First-principles data

[DFT (r2SCAN)] rock-salt AlN doped with 25 at.% Sc (cation basis), fully relaxed Al36Sc12N48 supercell, one special quasi-random structure: cell length a = 4.175 angstrom
[DFT (PBEsol)] C/O co-substituted wurtzite-type Al0.75Sc0.25N with anion fractions x_C = 2.08% and x_O = 2.08%, fully relaxed Al36Sc12CN46O supercell, one special quasi-random structure (remark: not checked against measurements): cell length a = 3.236 angstrom, cell parameter c = 4.961 angstrom
[DFT (LDA)] BaSnO3 with the perovskite structure, (001) film at +2% biaxial strain, space group Fmmm, pseudocubic axes a ≤ b (remark: not checked against measurements; its symmetry isn't settled): a-axis length = 4.167 angstrom, cell parameter along the b axis = 4.167 angstrom, unit-cell edge length c = 4.033 angstrom, V/Z = 70.02 Å³, average cation–anion–cation bond angle between linked octahedra = 173.7 °
[DFT (r2SCAN)] polar orthorhombic (Pca21) ZrO2 with Mg on 3.12% of the cation sites and Ta on 6.25% of the cation sites, stress-free, one quasi-random Zr29Ta2MgO64 cell (remark: not checked against measurements): cell length a = 5.277 angstrom, unit-cell edge b = 5.055 angstrom, cell parameter c = 5.086 angstrom
[DFT (PBEsol)] Sr2TiO4:Ba (Ruddlesden-Popper structure, 2 Ba in place of Sr per 4 f.u.), lowest arrangement found, stress-free, space group Pmma, the ideal Ruddlesden-Popper cell's axes a ≤ b (remark: not checked against measurements): a-axis length = 3.901 angstrom, cell parameter along the b axis = 3.901 angstrom, unit-cell edge length c = 12.686 angstrom, V/Z = 96.52 Å³, average cation–anion–cation bond angle between linked octahedra = 179.1 °
[DFT (PBEsol)] layered hexagonal (held flat) AlN with Ca on 16.7% of the cation sites and Ti on 16.7% of the cation sites, stress-free, one quasi-random Al32Ca8Ti8N48 cell (remark: not checked against measurements): cell length a = 3.437 angstrom, cell parameter c = 4.299 angstrom
[hybrid DFT (HSE06)] Al-doped, O-deficient Pca2_1 HfO2 with Al on 6.25% of cation sites and O vacancies on 1.56% (charge-compensating) plus 3.12% (uncompensated) of the O sites, fully relaxed Hf30Al2O61 supercell, one special quasi-random structure (remark: not checked against measurements): cell length a = 5.225 angstrom, unit-cell edge b = 5.005 angstrom, cell parameter c = 5.028 angstrom
[DFT (LDA)] perovskite NaTaO3, (001) film at -1% biaxial strain, space group Pnma, pseudocubic axes a ≤ b (remark: not checked against measurements): a-axis length = 3.808 angstrom, cell parameter along the b axis = 3.808 angstrom, unit-cell edge length c = 3.872 angstrom, V/Z = 56.15 Å³, average cation–anion–cation bond angle between linked octahedra = 153.9 °
[r2SCAN+rVV10] wurtzite GaN with Sr on 4.17% of the cation sites and Si on 4.17% of the cation sites, stress-free, one quasi-random Ga44Sr2Si2N48 cell (remark: not checked against measurements): cell length a = 3.196 angstrom, cell parameter c = 5.205 angstrom
[RPBE] IrTe2 (space group P-3m1) (remark: without dispersion, so weakly bound layers or chains may lie too far apart): cell length a = 4.012 angstrom, cell parameter along the c axis = 5.730 angstrom [expt.: a = 3.93 Å (CdI2 type)]
[DFT (PBEsol)] zinc blende Al0.67Sc0.33N with Si on 12.5% of the cation sites and compensating vacancies on 4.17% of the cation sites, stress-free, one quasi-random Al24Sc16Si6N48 cell (remark: not checked against measurements): cell length a = 4.515 angstrom
[DFT (PBEsol)] polar orthorhombic (Pca21) HfO2 with Si on 3.12% of the cation sites, stress-free, one quasi-random Hf31SiO64 cell (remark: not checked against measurements): cell length a = 5.241 angstrom, unit-cell edge b = 5.002 angstrom, cell parameter c = 5.029 angstrom
[DFT (LDA)] cubic rocksalt (B1) GaN with magnesium and titanium substituting 16.7% and 16.7% of the cations, respectively, fully relaxed Ga32Mg8Ti8N48 supercell, one special quasi-random structure (remark: not checked against measurements): cell length a = 4.203 angstrom
[r2SCAN+rVV10] zinc blende Zn0.67Mg0.33O with Sr on 8.33% of the cation sites, stress-free, one quasi-random Zn28Mg16Sr4O48 cell (remark: not checked against measurements): cell length a = 4.613 angstrom
[r2SCAN+rVV10] Hf0.5Zr0.5O2 (polar orthorhombic Pca2₁) doped with Sc on 6.25% of the cation sublattice and charge-balanced by vacancies on 1.56% of O sites, (111) film, biaxial strain ε = -2%, one quasi-random cation arrangement in a Hf15Zr15Sc2O63 cell (remark: not checked against measurements): cell length a = 5.191 angstrom, unit-cell edge b = 5.001 angstrom, cell parameter c = 5.051 angstrom
[r2SCAN+rVV10] In-Y co-doped wurtzite AlN with 4.17% In and 4.17% Y on the cation sites, fully relaxed Al44In2Y2N48 supercell, one special quasi-random structure (remark: not checked against measurements): cell length a = 3.152 angstrom, cell parameter c = 5.029 angstrom
[DFT (LDA)] wurtzite AlN with Sc on 41.7% of the cation sites, (0001) film at +1% biaxial strain, one quasi-random Al28Sc20N48 cell (remark: not checked against measurements): cell length a = 3.335 angstrom, cell parameter c = 4.728 angstrom
[DFT (r2SCAN)] wurtzite-type GaN with indium substituted on 33.3% of the cation sites, (0001) film, biaxial strain ε = -2%, one quasi-random cation arrangement in a Ga32In16N48 cell (remark: not checked against measurements): cell length a = 3.238 angstrom, cell parameter c = 5.425 angstrom
[r2SCAN+rVV10] w-ZnO, (0001) epitaxial film, in-plane biaxial strain -2% (remark: not checked against measurements): cell length a = 3.161 angstrom, cell parameter c = 5.304 angstrom
[DFT (r2SCAN)] sphalerite-type GaN with Zn and Mo occupying 12.5% and 4.17% of the cation sublattice, respectively, fully relaxed Ga40Zn6Mo2N48 supercell, one special quasi-random structure (remark: not checked against measurements): cell length a = 4.527 angstrom
[r2SCAN+rVV10] SrSnO3 with the perovskite structure, (111) film at 0% biaxial strain, space group Pnma, pseudocubic axes a ≤ b ≤ c (remark: not checked against measurements): a-axis length = 4.035 angstrom, cell parameter along the b axis = 4.039 angstrom, unit-cell edge length c = 4.039 angstrom, V/Z = 65.83 Å³, average cation–anion–cation bond angle between linked octahedra = 158.0 °
[RPBE] WPt2 intermetallic (space group No. 71), lattice parameters a < b < c: cell length a = 2.808 angstrom, unit-cell edge length b = 3.994 angstrom, cell parameter along the c axis = 8.396 angstrom
[r2SCAN+rVV10] AlN:Ca,Hf (4.17 and 4.17 cat%, respectively), layered hexagonal structure with the layers fixed flat, fully relaxed Al44Ca2Hf2N48 supercell, one special quasi-random structure (remark: not checked against measurements): cell length a = 3.338 angstrom, cell parameter c = 4.202 angstrom
[r2SCAN+rVV10] planar-constrained hexagonal h-AlN with 16.7% of the cations replaced by In, Al40In8N48 SQS supercell, one configuration, coherent with wurtzite (0001) at -2% biaxial strain (remark: not checked against measurements): cell length a = 3.109 angstrom, cell parameter c = 4.918 angstrom
[DFT (PBEsol)] wurtzite-type AlN with neodymium substituted on 4.17% of the cation sites, fully relaxed Al46Nd2N48 supercell, one special quasi-random structure (remark: not checked against measurements): cell length a = 3.145 angstrom, cell parameter c = 5.028 angstrom
[DFT (LDA)] wurtzite-type Al0.75Sc0.25N with yttrium substituted on 8.33% of the cation sites, (0001) film, biaxial strain ε = -3%, one quasi-random cation arrangement in an Al32Sc12Y4N48 cell (remark: not checked against measurements): cell length a = 3.168 angstrom, cell parameter c = 5.140 angstrom
[DFT (LDA)] layered hexagonal (held flat) Ga0.75Sc0.25N with Al on 8.33% of the cation sites, stress-free, one quasi-random Ga32Sc12Al4N48 cell: cell length a = 3.386 angstrom, cell parameter c = 4.486 angstrom
[DFT (r2SCAN)] Y3In5 intermetallic (space group No. 63), b is the shortest and c the longest lattice vector: cell length a = 9.887 angstrom, unit-cell edge length b = 8.055 angstrom, cell parameter along the c axis = 10.366 angstrom
[DFT (r2SCAN)] yttrium cobalt silicide YCo2Si2 (space group No. 139): cell length a = 3.8525 angstrom, cell parameter along the c axis = 9.7246 angstrom [expt.: a = 3.888, c = 9.734 Å (powder, X-ray diffraction)]
[r2SCAN+rVV10] rock-salt GaN doped with 25 at.% Er (cation basis), fully relaxed Ga36Er12N48 supercell, one special quasi-random structure (remark: not checked against measurements): cell length a = 4.442 angstrom
[r2SCAN+rVV10] Hf0.5Zr0.5O2 (polar orthorhombic Pca2₁) doped with Ga on 6.25% of the cation sublattice and charge-balanced by vacancies on 1.56% of O sites, (111) film, biaxial strain ε = +1%, one quasi-random cation arrangement in a Hf15Zr15Ga2O63 cell (remark: not checked against measurements): cell length a = 5.271 angstrom, unit-cell edge b = 5.041 angstrom, cell parameter c = 5.071 angstrom
[DFT (r2SCAN)] calcium palladium oxide CaPd3O4 (space group No. 223): cell length a = 5.761 angstrom [expt.: a = 5.746 Å (NaxPt3O4 type, X-ray powder diffraction)]